| compound | space group | system | theory | remark | result | experimental value |
|---|---|---|---|---|---|---|
| Rb2Li2ThO4 | C2/m | point defect Ta_Th, doped with 16.7% tantalum | r²SCAN+D3(BJ)-ATM | - | theoretical largest Eg near the Fermi energy 4.350 eV; theoretical E_LUMO − E_HOMO 0.000 eV | - |
| Ba2Ag2SeTeF2 | P4mm | - | EV93 | - | theoretical largest Eg near the Fermi energy 1.867 eV; theoretical E_LUMO − E_HOMO 1.867 eV | - |
| AgAlTe2 | I-42d | - | PBEsol+SOC | - | theoretical largest Eg near the Fermi energy 0.926 eV; theoretical E_LUMO − E_HOMO 0.926 eV | band gap 2.3 eV |
| orthorhombic ZnSiN2 | - | point defect Fe_Si, doped with 12.5% iron | HSE12 | - | theoretical largest Eg near the Fermi energy 2.364 eV; theoretical E_LUMO − E_HOMO 1.311 eV; total spin moment per cell 4 μ_B; highest spin moment of any atom 3.527 μ_B | - |
| CuSiO3 | Pmma | point defect Pt_Cu, 1 out of 6 | HSE | not the ground state; doubtful | theoretical largest Eg near the Fermi energy 3.157 eV | undoped CuSiO3 (dehydrated dioptase, R-3): band gap 3.52 eV (powder, 300 K, UV-VIS reflectance) |
| HfSi2O6 | C2/c | - | DSH+SOC | - | theoretical largest Eg near the Fermi energy 9.656 eV; theoretical E_LUMO − E_HOMO 9.656 eV | - |
| AgZn2GaO4 | I-42m | point defect Ca_Ag, 1 out of 4 | HSE | - | theoretical largest Eg near the Fermi energy 1.395 eV; theoretical E_LUMO − E_HOMO 0.000 eV | - |
| Sr2InTaO6 | C2/m | point defect Se_O (3-fold site), 1 out of 24 | DFT-LDA | - | theoretical largest Eg near the Fermi energy 2.858 eV; theoretical E_LUMO − E_HOMO 2.858 eV | undoped Sr2InTaO6 (P21/c): band gap 3.84 eV (powder, diffuse reflectance) |
| Ac2CoSnO6 | C2/m | point defect Co_Ac×, 30 atoms/cell | CAM-B3LYP | not the ground state; doubtful | theoretical largest Eg near the Fermi energy 3.855 eV | - |
| SrGeV2O8 | P-3 | point defect Ge_V×, 36 atoms/cell | DD-RSH-CAM | - | theoretical largest Eg near the Fermi energy 4.924 eV; theoretical E_LUMO − E_HOMO 0.000 eV; total spin moment per cell 1 μ_B; highest spin moment of any atom 0.834 μ_B | - |
| Ga4PAs2Sb | P-42m | N substituting for As, 1 in 8 | DD-r²SCANH | - | theoretical largest Eg near the Fermi energy 0.491 eV; theoretical E_LUMO − E_HOMO 0.491 eV | - |
| CaMoO4 | I41/amd | point defect V_Ca×, 48 atoms/cell | DD-RSH-CAM | doubtful | theoretical largest Eg near the Fermi energy 3.585 eV | undoped CaMoO4 (I41/a): band gap 3.87 eV (powder, optical band gap) |
| Sc2Zn2O5 | P-3m1 | - | HSE | - | theoretical largest Eg near the Fermi energy 4.307 eV; theoretical E_LUMO − E_HOMO 4.307 eV | - |
| RbSO4F | P-1 | - | optPBE-vdW | doubtful | theoretical largest Eg near the Fermi energy 2.949 eV | - |
| alpha-WO3 | P4/nmm | point defect Re_W, 1 out of 8 | GGA-PBEsol | - | theoretical largest Eg near the Fermi energy 0.409 eV; theoretical E_LUMO − E_HOMO 0.000 eV | undoped WO3 (monoclinic, P21/c): band gap 2.8 eV |
| GSO (Gd2SiO5) | - | point defect Nd_Gd (9-fold site), 1 out of 8 | HSE | doubtful | theoretical largest Eg near the Fermi energy 5.813 eV | undoped Gd2SiO5 (P21/c): band gap 5.95 eV |
| Y2Sc3AlN6 | C2 | neutral N vacancy (site 1 of 3), 48-atom cell | r²SCAN | - | theoretical largest Eg near the Fermi energy 0.778 eV; theoretical E_LUMO − E_HOMO 0.000 eV | - |
| In2Al3Sb5 | Cm | point defect Sn_In, 1 out of 6 | HSE | - | theoretical largest Eg near the Fermi energy 0.840 eV; theoretical E_LUMO − E_HOMO 0.000 eV | - |
| YSc2InN4 | Cmmm | - | GW (G₀W₀@PBEsol) | - | theoretical largest Eg near the Fermi energy 1.653 eV; theoretical E_LUMO − E_HOMO 1.653 eV | - |
| Sr2TaN3 | C2/c | point defect As_N (site 1 of 4), 1 out of 12 | HSE | - | theoretical largest Eg near the Fermi energy 2.933 eV; theoretical E_LUMO − E_HOMO 2.933 eV | - |
| Y2H2ClI3 | P3m1 | point defect H_i×, 32 atoms/cell | HSEsol | - | theoretical largest Eg near the Fermi energy 2.408 eV; theoretical E_LUMO − E_HOMO 1.027 eV; total spin moment per cell 1 μ_B; highest spin moment of any atom 0.090 μ_B | - |
| MgS2O7 | P-1 | - | HSE | - | theoretical largest Eg near the Fermi energy 7.940 eV; theoretical E_LUMO − E_HOMO 7.940 eV | - |
| CdZn3Se3Te | R3m | - | HSE | - | theoretical largest Eg near the Fermi energy 1.790 eV; theoretical E_LUMO − E_HOMO 1.790 eV | - |
| HgZnSe2 | Pmn21 | neutral Se interstitial, 32-atom cell | GW (G₀W₀@r²SCAN) | - | theoretical largest Eg near the Fermi energy 0.531 eV; theoretical E_LUMO − E_HOMO 0.531 eV | - |
| RbTl2InBr4 | P2/m | point defect Pb_Tl (site 1 of 2), 1 out of 8 | HSE | - | theoretical largest Eg near the Fermi energy 2.405 eV; theoretical E_LUMO − E_HOMO 0.000 eV | - |
| AgCd2GaS4 | Pmn21 | point defect C_S (site 1 of 3), 1 out of 16 | evGW0@r²SCAN | doubtful | theoretical largest Eg near the Fermi energy 1.014 eV | undoped AgCd2GaS4 (orthorhombic, Pmn21): optical gap 2.15 eV (300 K) |
| Ga8Te4Se3S | P1 | - | mTASK | - | theoretical largest Eg near the Fermi energy 1.166 eV; theoretical E_LUMO − E_HOMO 1.166 eV | - |
| Te4O9 | R-3 | point defect Sn_Te (4-fold site), 1 out of 8 | DSH | - | theoretical largest Eg near the Fermi energy 4.273 eV; theoretical E_LUMO − E_HOMO 4.273 eV | - |
| CsK2ScP2O8 | P-3m1 | neutral K vacancy, 28-atom cell | r²SCAN+rVV10 | - | theoretical largest Eg near the Fermi energy 4.711 eV; theoretical E_LUMO − E_HOMO 0.000 eV | - |
| 2H-CuAlO2 | P63/mmc | point defect Fe_Al, 1 out of 8 | HSE | doubtful | theoretical largest Eg near the Fermi energy 1.282 eV | - |
| Ga3Al3P2As4 | Pmm2 | - | HSE | - | theoretical largest Eg near the Fermi energy 2.023 eV; theoretical E_LUMO − E_HOMO 2.023 eV | - |
| PdSe2O5 | C2/c | point defect Cu_Pd, 1 out of 4 | DSH | - | theoretical largest Eg near the Fermi energy 4.839 eV; theoretical E_LUMO − E_HOMO 4.839 eV; total spin moment per cell 1 μ_B; highest spin moment of any atom 0.878 μ_B | - |